DFT results

Within MACE-MPA-0 (machine-learned potential), NbMoTi$_{6}$ (P4/mmm) is found to have a V/N of 17 Å^3/atom.

Within rVV10, HfZrSe2Te2 (C2/m) is found to have a V/N of 29 Å^3/atom.

Ca2Rh3Zn (R-3m) was studied in DFT-PBEsol, where its V/N equals 17 Å^3/atom.

Within hybrid DFT (HSE06), SrCa3Po4 (Pm-3m) is found to have a V/N of 36 Å^3/atom.

Within DFT-PBEsol, Ti5MoFe6 (Immm) (+1.2% uniaxial strain along [100]) is found to have a V/N of 13 Å^3/atom.

Within PET-OMat-S (machine-learned potential), Mn$_{4}$VFeTi$_{2}$N$_{2}$ (I4/mmm) is found to have a V/N of 11 Å^3/atom.

Y$_{3}$LuS$_{4}$Te$_{2}$ (P1) (ordered Cm structure) was studied in DFT (r2SCAN), where its V/N equals 30 Å^3/atom.

Within HSE06+D3(BJ), C$_{7}$H$_{5}$Br$_{2}$NO$_{2}$ (P$\bar{1}$) is found to have a V/N of 12 Å^3/atom. In the lab, C7H5Br2NO2 (P-1) shows a volume of 12.35 Å³/atom (293 K, diffraction).